Computed values

When cubic barium titanium oxide (#221) (-1.6% strain applied along the [110] axis) is calculated with PBE, the average volume per atom is 13 Å³/atom. Experiment gives unstrained BaTiO3 (Pm-3m) a volume of 12.89 Å³/atom (diffraction). We ran PET-OMat-S (machine-learned potential) on orthorhombic SiSn (#24) and found that its average volume per atom is 28 Å³/atom.